Calculated properties

MnFeO2 [I41/amd], (001) surface, 6.7 Å film by PBE -> net magnetic moment μ 2.14 μB/atom
Co3Pd [Imm2], (100) surface, 3.9 Å film by PBEsol -> net magnetic moment μ 1.54 μB/atom
TiVO4 [Cmmm], (010) surface, 13.2 Å film by r2SCAN -> net magnetic moment μ 0.17 μB/atom
cubic Cu3O4 [Fd-3m] by PBEsol -> net magnetic moment μ 0.30 μB/atom
tetragonal V2RuFe [P4/mmm], (110) surface plane, 8.3 Å film by PBEsol -> net magnetic moment μ 0.11 μB/atom
L10 NiFe [P4/mmm], (110) surface plane, 8.7 Å film by PBEsol -> net magnetic moment μ 1.69 μB/atom
hexagonal CoZn [P-6m2], (11-20) surface plane, 3.8 Å film by PBEsol -> net magnetic moment μ 0.71 μB/atom
orthorhombic Co3Fe2Ni [Pmm2] by PBE -> net magnetic moment μ 1.74 μB/atom
hexagonal CoAg [P-6m2], (11-20) surface plane, 8.0 Å film by PBEsol -> net magnetic moment μ 0.83 μB/atom
orthorhombic cupric sulfate [Cmcm] by PBE+U -> net magnetic moment μ 0.17 μB/atom
1T-chromium ditelluride, two-dimensional structure, 3 layers by PBE -> net magnetic moment μ 0.82 μB/atom
NdOI [P4/nmm] by PBE+D3 -> net magnetic moment μ 1.02 μB/atom
alpha′-CoFe by LDA -> net magnetic moment μ 2.23 μB/atom; vs experimental value: saturation moment per atom = 2.5 μB (0 K)
L11 NiCu, (10-10) surface plane, 5.8 Å film by PBE (remark: doubtful) -> net magnetic moment μ 0.23 μB/atom
orthorhombic FeCoNi2 [Pmmm] by PW91 -> net magnetic moment μ 1.42 μB/atom
TiCoCu2 [Pmmm], (110) surface, 6.5 Å film by revPBE (remark: doubtful) -> net magnetic moment μ 0.07 μB/atom
cubic MnW [Pm-3m] by PBE (remark: doubtful) -> net magnetic moment μ 0.19 μB/atom
EuO [Fm-3m], (001) surface, 5.1 Å film by HSEsol -> net magnetic moment μ 3.50 μB/atom
Fe2CoPt [Cmcm], (001) surface, 6.1 Å film by WC -> net magnetic moment μ 2.10 μB/atom
monoclinic Fe2CoPt2MnNi2 [C2/m] by RPBE (remark: doubtful) -> net magnetic moment μ 1.59 μB/atom
orthorhombic Fe3Co5 [Amm2] by PBEsol -> net magnetic moment μ 1.89 μB/atom
rhombohedral vanadium trichloride [R-3], two-dimensional structure, 2 layers by revPBE -> net magnetic moment μ 0.50 μB/atom
CoNiAl2 [P4/mmm], (110) surface, 6.1 Å film by PBE -> net magnetic moment μ 0.06 μB/atom
orthorhombic chromium thiobromide [Pmmn] by r²SCAN+rVV10 -> net magnetic moment μ 1.00 μB/atom; vs experimental value: saturation moment per atom = 0.9167 μB (orthorhombic layered van der Waals, single crystal, in a saturating field, magnetization)